DFT results

Q: What does HSE06 give for monoclinic Na2AgNpS4 [P2/m, no. 10]?
A: The calculated smallest direct band-gap energy E_g,dir is 0.28 eV.

Q: What does HSE06 give for monoclinic V3SBr6Cl [Cm, no. 8]?
A: The calculated smallest direct band-gap energy E_g,dir is 2.12 eV.

Task: estimate the HSE06 result for orthorhombic NaTiF4 [Pbcn, no. 60].
Answer: calculated smallest direct band-gap energy E_g,dir 3.64 eV

Q: What does HSE06 give for rhombohedral BaB2H6 [R3m, no. 160]?
A: The calculated smallest direct band-gap energy E_g,dir is 5.10 eV and the calculated band-gap energy (incl. SOC) is 4.77 eV.

Task: estimate the HSE06 result for monoclinic FePaV2O8 [Cm, no. 8].
Answer: calculated smallest direct band-gap energy E_g,dir 2.00 eV and calculated band-gap energy (incl. SOC) 1.86 eV

Task: estimate the GW (G₀W₀@r2SCAN) result for BaSi2O5 [Pnma].
Answer: calculated smallest direct band-gap energy E_g,dir 8.17 eV, VBM quasiparticle weight Z 0.80, QP weight at the CBM 0.87, calculated band-gap energy (incl. SOC) 8.00 eV and calculated SOC-corrected minimum direct gap 8.17 eV

Task: estimate the HSE06 result for rhombohedral RbK(BH4)2 [R-3m, no. 166].
Answer: calculated smallest direct band-gap energy E_g,dir 7.61 eV and calculated band-gap energy (incl. SOC) 7.36 eV

Q: What does HSE06 give for trigonal RbFeTeO6 [P312, no. 149]?
A: The calculated smallest direct band-gap energy E_g,dir is 2.74 eV and the calculated band-gap energy (incl. SOC) is 2.69 eV.

Q: What does HSE06 give for K2UO2Se2 [C2/m]?
A: The calculated smallest direct band-gap energy E_g,dir is 2.31 eV, the calculated band-gap energy (incl. SOC) is 1.92 eV and the calculated SOC-corrected minimum direct gap is 1.96 eV.

Task: estimate the HSE06 result for langasite-type La3Ga5ZrO14.
Answer: calculated smallest direct band-gap energy E_g,dir 5.64 eV and calculated band-gap energy (incl. SOC) 5.58 eV

Task: estimate the r2SCAN result for triclinic LaAg(SO4)2 [P-1, no. 2].
Answer: calculated smallest direct band-gap energy E_g,dir 4.12 eV

Task: estimate the HSE06 result for rhombohedral C16H39NaO6Si3 [R3, no. 146].
Answer: calculated smallest direct band-gap energy E_g,dir 4.84 eV and calculated band-gap energy (incl. SOC) 4.80 eV

Task: estimate the HSE06 result for monoclinic CaSbF5 [P21/c, no. 14].
Answer: calculated smallest direct band-gap energy E_g,dir 5.82 eV, calculated band-gap energy (incl. SOC) 5.74 eV and calculated SOC-corrected minimum direct gap 5.77 eV

Task: estimate the HSE06 result for cubic Fr2RbGdF6 [Fm-3m, no. 225].
Answer: calculated smallest direct band-gap energy E_g,dir 7.54 eV and calculated band-gap energy (incl. SOC) 7.33 eV

Q: What does HSE06 give for monoclinic KTl2PaBr8 [P2/m, no. 10]?
A: The calculated smallest direct band-gap energy E_g,dir is 2.08 eV, the calculated band-gap energy (incl. SOC) is 1.89 eV and the calculated SOC-corrected minimum direct gap is 1.92 eV.

Q: What does GW (G₀W₀@r2SCAN) give for hexagonal BaTiO3 [P63/mmc, no. 194]?
A: The calculated smallest direct band-gap energy E_g,dir is 3.53 eV, the VBM quasiparticle weight Z is 0.73, the QP weight at the CBM is 0.75, the calculated band-gap energy (incl. SOC) is 3.53 eV and the calculated SOC-corrected minimum direct gap is 3.53 eV.
In the lab, BaTiO3 (P4mm) shows a band gap of 3.2 eV. In the lab, BaTiO3 (tetragonal, P4mm) shows a smallest direct gap of 3.13 eV (single crystal, 298 K, from k^2 extrapolation, optical absorption edge).